Simulation summary

Li$_{2}$PbF$_{6}$ [R3, no. 146] was studied in PBEsol+D3 (remark: doubtful), where its harmonic mean of the directional hole effective masses equals 5.080 m₀.

Within MS-B86bl, HfZrSiO6 [I4mm] is found to have a harmonic mean of the directional hole effective masses of 1.037 m₀.

Within rev-vdW-DF2, SrGe$_{2}$I$_{6}$ [C2/m, no. 12] (remark: doubtful: two programs disagree under rev-vdW-DF2) is found to have a harmonic mean of the directional hole effective masses of 1.103 m₀.

AgF$_{2}$H [R-3m, no. 166] was studied in DFT-PBEsol (remark: doubtful), where its harmonic mean of the directional hole effective masses equals 5.106 m₀.

Within DFT-r2SCAN, HfZrN$_{2}$O [I4mm, no. 107] (remark: doubtful) is found to have a harmonic mean of the directional hole effective masses of 0.600 m₀.

Within DFT-PBEsol, Cd$_{3}$Zn$_{2}$S$_{2}$Te$_{3}$ [Imm2, no. 44] is found to have a harmonic mean of the directional hole effective masses of 0.198 m₀.

CsLi$_{2}$Cl$_{3}$ [P-4m2, no. 115] (on the lattice of CsLi2Br3) was studied in DFT-HSE06 (remark: doubtful), where its harmonic mean of the directional hole effective masses equals 2.983 m₀.

Within DFT-r2SCAN, Bi2O2Se [I4/mmm] is found to have a harmonic mean of the directional hole effective masses of 0.514 m₀. Experimentally, it has a hole mass of 2.41 m_e (single crystal, longitudinal, ARPES).

Within HLE16, BaBiCuSe$_{3}$ [Cmcm, no. 63] is found to have a harmonic mean of the directional hole effective masses of 2.208 m₀.

Within SG4, LiNbRuSi [F-43m, no. 216] (remark: doubtful: the gap is so narrow that the bands may be inverted) is found to have a harmonic mean of the directional hole effective masses of 0.597 m₀.

Mg$_{2}$YSbO$_{6}$ [R3, no. 146] was studied in TASK (remark: doubtful), where its harmonic mean of the directional hole effective masses equals 4.104 m₀.

Within rVV10, C$_{4}$H$_{6}$N$_{6}$O$_{3}$ [C2/c, no. 15] (+2.4% biaxial strain in the (001) plane, other dimensions held) (remark: doubtful) is found to have a harmonic mean of the directional hole effective masses of 4.755 m₀.

K$_{5}$AgO$_{2}$Se [P4/mmm, no. 123] (+1% uniaxial strain along [001]) was studied in DFT (LDA) (remark: doubtful), where its harmonic mean of the directional hole effective masses equals 2.146 m₀.

Within DFT (LDA), alpha-oxygen (O) (at 4.5 GPa) (remark: doubtful) is found to have a harmonic mean of the directional hole effective masses of 3.306 m₀.

C$_{22}$H$_{25}$Br$_{2}$NO$_{2}$S$_{2}$Si [P-1, no. 2] was studied in rVV10, where its harmonic mean of the directional hole effective masses equals 3.507 m₀.

PBr$_{2}$ [P-1, no. 2] was studied in GLLB-SC, where its harmonic mean of the directional hole effective masses equals 1.571 m₀.

Within revTPSS, Li$_{3}$Sc$_{3}$Pd$_{2}$PtSi$_{3}$ [Imm2, no. 44] (remark: doubtful) is found to have a harmonic mean of the directional hole effective masses of 0.352 m₀.

Within DFT-HSE06, AuInGeSe$_{2}$S$_{2}$ [C2, no. 5] (-0.8% uniaxial strain along [100]) (remark: doubtful) is found to have a harmonic mean of the directional hole effective masses of 0.411 m₀.

Within DFT-r2SCAN, Rb$_{3}$AuGe$_{4}$ [Pmmn, no. 59] (on the lattice of Cs3AuGe4) (remark: doubtful) is found to have a harmonic mean of the directional hole effective masses of 0.578 m₀.

ordered In$_{0.2}$Ga$_{0.8}$Sb [Cm, no. 8] was studied in DFT-r2SCAN (remark: doubtful: the gap is so narrow that the bands may be inverted), where its harmonic mean of the directional hole effective masses equals 0.045 m₀.

Within DFT (LDA), Al$_{6}$S$_{2}$OSe$_{6}$ [Imm2, no. 44] is found to have a harmonic mean of the directional hole effective masses of 1.886 m₀.

Within r²SCAN+rVV10, C10H6O6 [C2/c] (at 1.5 GPa) is found to have a harmonic mean of the directional hole effective masses of 2.315 m₀.

Within LAK, Sc$_{3}$InAlN$_{5}$ [R3m, no. 160] is found to have a harmonic mean of the directional hole effective masses of 0.653 m₀.

Within DFT-PBEsol, LuGaB$_{2}$O$_{6}$ [R-3, no. 148] (+3% biaxial strain in the (0001) plane, other dimensions held) is found to have a harmonic mean of the directional hole effective masses of 2.018 m₀, an E$_{strain}$ of 24.31 meV/atom and an average in-plane stress (σ$_{xx}$ + σ$_{yy}$)/2 (tensile > 0) of 12.83 GPa.